{"formula": "diamond cubic tin", "xc": "PET-OMAD-S (machine-learned potential)", "G_VRH [GPa]": 18.46, "E_Hill [GPa]": 48.27, "C11 [GPa]": 57.79, "C12 [GPa]": 33.84, "C44 [GPa]": 24.67, "Poisson's ratio (Voigt–Reuss–Hill average)": 0.308, "measured": "C11 = 69 GPa (gray tin, 300 K), C12 = 29.3 GPa (gray tin, 300 K), C44 = 36.2 GPa (gray tin); Sn (β (white), I41/amd): Poisson's ratio = 0.332; Sn (β, I41/amd): shear modulus = 18.4 GPa (293 K), Young's modulus = 49.9 GPa (293 K)"}
{"formula": "xenotime-type lutetium arsenate", "xc": "GGA-PBEsol", "G_VRH [GPa]": 64.15, "E_Hill [GPa]": 167.9, "C11 [GPa]": 257.9, "C12 [GPa]": 46.61, "C13 [GPa]": 99.71}
{"formula": "La2PTe", "sg": "#123", "xc": "PET-OMAD-S (machine-learned potential)", "G_VRH [GPa]": 19.01, "E_Hill [GPa]": 52.03, "maximum zone-centre phonon frequency ω_max of the modelled cell [cm^-1]": 179.5, "formation energy referenced to the Fm-3m phases of LaTe and LaP [meV atom⁻¹]": 26.31, "Poisson's ratio (Voigt–Reuss–Hill average)": 0.368, "longitudinal sound speed in the polycrystalline material [km/s]": 3.879}
{"formula": "parascandolaite (potassium magnesium fluoride)", "xc": "GGA-PBEsol", "G_VRH [GPa]": 47.90, "E_Hill [GPa]": 118.4, "C11 [GPa]": 141.8, "C12 [GPa]": 41.00, "C44 [GPa]": 46.31, "measured": "shear modulus = 48.86 GPa (perovskite, single crystal, 298 K, Hill average of single-crystal constants, ultrasonic pulse), C11 = 138 GPa, C12 = 44.1 GPa (298 K, ultrasonic pulse superposition), C44 = 50 GPa (298 K, ultrasonic pulse superposition)"}
{"formula": "VZn3", "sg": "#221", "case": "4 GPa", "xc": "PET-OMAD-S (machine-learned potential)", "G_VRH [GPa]": 72.78, "E_Hill [GPa]": 186.5, "C11 [GPa]": 210.8, "C12 [GPa]": 107.9, "C44 [GPa]": 91.84, "Poisson's ratio (Voigt–Reuss–Hill average)": 0.281}
{"formula": "CdSc2Se4", "sg": "#82", "xc": "GGA-PBEsol", "G_VRH [GPa]": 7.99, "E_Hill [GPa]": 21.42, "C11 [GPa]": 28.11, "C12 [GPa]": 18.79, "C13 [GPa]": 19.57}
{"formula": "GaBAs2", "sg": "#160", "case": "+1.6% (0001) biaxial strain", "xc": "GGA-PBEsol", "G_VRH [GPa]": 61.46, "E_Hill [GPa]": 148.0, "C11 [GPa]": 156.9, "C12 [GPa]": 38.01, "C13 [GPa]": 38.17}
{"formula": "Zn4Te3O", "sg": "#215", "xc": "PET-OMAD-S (machine-learned potential)", "G_VRH [GPa]": 28.25, "E_Hill [GPa]": 73.63, "maximum zone-centre phonon frequency ω_max of the modelled cell [cm^-1]": 342.2, "formation energy referenced to the F-43m phases of ZnTe and ZnO [meV atom⁻¹]": 165.4, "Poisson's ratio (Voigt–Reuss–Hill average)": 0.303, "longitudinal sound speed in the polycrystalline material [km/s]": 4.100}
{"formula": "YAlN2", "sg": "#156", "xc": "MACE-MPA-0 (machine-learned potential)", "G_VRH [GPa]": 31.02, "E_Hill [GPa]": 85.93, "C11 [GPa]": 175.5, "C12 [GPa]": 85.27, "C13 [GPa]": 97.20, "C33 [GPa]": 221.8}
{"formula": "LiZnF3", "sg": "Pm-3m", "xc": "GGA-PBEsol", "G_VRH [GPa]": 27.76, "E_Hill [GPa]": 74.99, "C11 [GPa]": 150.0, "C12 [GPa]": 50.37, "C44 [GPa]": 18.38}
{"formula": "InAl2P2N", "sg": "#156", "xc": "PET-OMAD-S (machine-learned potential)", "G_VRH [GPa]": 42.06, "E_Hill [GPa]": 109.7, "C11 [GPa]": 159.6, "C12 [GPa]": 61.43, "C13 [GPa]": 54.25, "C33 [GPa]": 179.8}
{"formula": "wurtzite zinc selenide", "sg": "#186", "xc": "GGA-PBEsol", "G_VRH [GPa]": 28.11, "E_Hill [GPa]": 73.78, "C11 [GPa]": 105.8, "C12 [GPa]": 50.57, "C13 [GPa]": 38.28, "measured": "ZnSe (F-43m): shear modulus = 29.1 GPa, Young's modulus = 70.3 GPa"}